{"compound": "ordered RuGe0.25Si0.75", "space_group": "R3, No. 146", "method": "GGA-PBEsol", "heat of formation [eV/atom]": -0.60}
{"compound": "GaSe", "space_group": "P-6m2, No. 187", "method": "revPBE+D3", "heat of formation [eV/atom]": -0.65, "experiment": "formation enthalpy -159 kJ/mol (298 K)"}
{"compound": "B2 CuZr", "method": "GGA-PBE", "heat of formation [eV/atom]": -0.11}
{"compound": "TaVCN", "space_group": "R3m", "method": "SCAN", "remark": "doubtful: it includes the strain energy of another functional's geometry", "heat of formation [eV/atom]": -0.85}
{"compound": "Bi2Te3-type In2Te3", "space_group": "R-3m, No. 166", "method": "PBE+D3(BJ)", "heat of formation [eV/atom]": -0.25, "experiment": "In2Te3 (F-43m): formation enthalpy -45.8 kcal/mol (298 K)"}
{"compound": "ordered Zr0.25Ti0.75O2", "space_group": "Cm, No. 8", "method": "r²SCAN", "remark": "doubtful: it includes the strain energy of another functional's geometry", "heat of formation [eV/atom]": -3.43}
{"compound": "Ni2PdPtSi4", "space_group": "Pm, No. 6", "method": "WC", "remark": "doubtful: it includes the strain energy of another functional's geometry", "heat of formation [eV/atom]": -0.57}
{"compound": "SSeW", "space_group": "R3m, No. 160", "method": "MACE-MPA-0 (machine-learned potential)", "remark": "doubtful: it includes the strain energy of another functional's geometry", "heat of formation [eV/atom]": -0.65}